Ca2CrRuO6 (P21/c) | DFT-r2SCAN | V/N 11.0 Å^3/atom
rhombohedral Li3La3Sb4 (R-3m, #166) | DFT-r2SCAN | V/N 28.1 Å^3/atom
orthorhombic Tl2FeCl5 (Cmcm, #63) | r2SCAN+U+rVV10 | V/N 28.4 Å^3/atom
orthorhombic Ba2HgP2 (Cmc2_1, #36) | r2SCAN+rVV10 | V/N 30.2 Å^3/atom
hexagonal ordered Cs0.5Rb0.5VH3 (P-6m2, #187) | DFT-HSE06 | V/N 17.2 Å^3/atom
cubic BaSrAuBi (F-43m, #216) | DFT-r2SCAN | V/N 34.1 Å^3/atom
FeF3·2H2O (C2/m) | HSE06+D3 | V/N 9.8 Å^3/atom
rhombohedral Na3AuSe2 (R-3c, #167) | DFT-r2SCAN | V/N 25.8 Å^3/atom
rhombohedral Sc2CCl2 (R-3m, #166) | r2SCAN+rVV10 | V/N 18.0 Å^3/atom
Gd4Zr3O12 (P-1) | DFT-r2SCAN | V/N 13.7 Å^3/atom
antiperovskite Mn3PtN | DFT-PBE | V/N 12.0 Å^3/atom; vs measured: volume 12.53 Å³/atom (diffraction)
Ba3Os2O7 (I4/mmm) | r2SCAN+rVV10 | V/N 14.3 Å^3/atom